Within DFT-HSE06, Ge3Si2C (P3m1, #156) (+1% biaxial strain in the (10-10) plane, other dimensions held) is found to have a calculated energy band gap of 0.00 eV.
Within BLYP, CaZnGa2Al (I-4m2, #119) is found to have a calculated energy band gap of 0.00 eV.
V3Nb (P4/mmm) was studied in DFT-HSE06, where its calculated energy band gap equals 0.00 eV.
Experiment gives unstrained VO2 (P21/c) a band gap of 0.6 eV (298 K). Within DFT-HSE06, paramontroseite VO2 (Pnma) (+1.8% shear strain between [001] and [100]) (remark: doubtful) is found to have a calculated energy band gap of 1.20 eV.
Al4NP3 (Amm2) (+1.5% biaxial strain in the (001) plane, other dimensions held) was studied in DFT-HSE06, where its calculated energy band gap equals 0.35 eV.
Within DFT (LDA), HfZrPt2Ga4 (Amm2, #38) (at 16 GPa) is found to have a calculated energy band gap of 0.00 eV.
Cu2ZnHfS4 (I-42m, #121) was studied in optB88-vdW, where its calculated energy band gap equals 1.17 eV.
When AuAl (phase not stated) is measured, the band gap is 0 eV (metallic, no gap). Within r2SCAN-L, AuAl (Pnma, #62) is found to have a calculated energy band gap of 0.00 eV.
Experimentally, unstrained SrTiO3 (perovskite, I4/mcm) has a band gap of 3.22 eV (single crystal, 8 K, photoluminescence). tetragonal SrTiO3 (I4/mcm, #140) (+1.2% shear strain between [110] and [001]) was studied in DD-RSH-CAM, where its calculated energy band gap equals 4.42 eV.
Within B3PW91, TiSi2C3 (P3m1, #156) (-1% uniaxial strain along [0001]) is found to have a calculated energy band gap of 2.45 eV.
AuHg2AlS4 (I-42m, #121) (on the lattice of AgHg2AlS4) was studied in DFT-HSE06, where its calculated energy band gap equals 0.93 eV.
Within DFT-r2SCAN, SrMoF6 (C2/m, #12) (+1.5% biaxial strain in the (100) plane) (remark: doubtful: it relaxed to a cell whose proportions differ from the given one's by over 8%) is found to have a calculated energy band gap of 0.47 eV.
Zn2AuCu (P4/mmm) (on the lattice of Pt2AuCu) was studied in DFT (LDA), where its calculated energy band gap equals 0.00 eV.
AgHgSbO4 (I-4, #82) was studied in PBEsol+D3(BJ), where its calculated energy band gap equals 0.00 eV.
Within RS-DDH, MgCdZnTe3 (Imm2, #44) is found to have a calculated energy band gap of 2.21 eV.
Within DFT-HSE06, ZnCdTe2 (Cm) is found to have a calculated energy band gap of 1.74 eV.
TlInCl3 (R3, #146) (+0.75% biaxial strain in the (0001) plane) was studied in DD-r2SCANH, where its calculated energy band gap equals 3.67 eV.
When unstrained Nb3In (Pm-3n) is measured, the band gap is 0 eV (a metal, no gap). Within DFT-HSE06, Nb3In (Pm-3n, #223) (-1% biaxial strain in the (110) plane) is found to have a calculated energy band gap of 0.00 eV.
K2BaMo2O8 (R-3m, #166) (+2% uniaxial strain along [1-100]) was studied in DFT-HSE06, where its calculated energy band gap equals 5.98 eV.
Hf3Mo (Immm) (on the lattice of Ti3Mo) was studied in DFT-HSE06, where its calculated energy band gap equals 0.00 eV.
Mg3Cd2 (C2/m) was studied in HSEsol, where its calculated energy band gap equals 0.00 eV.
Within HSE03, PtAl4Si (R-3m) is found to have a calculated energy band gap of 0.00 eV.
AgInAt4 (I-4, #82) was studied in DFT-HSE06, where its calculated energy band gap equals 2.15 eV.
Within DFT-PBEsol, SrPt2SiAl (I-4m2, #119) is found to have a calculated energy band gap of 0.00 eV.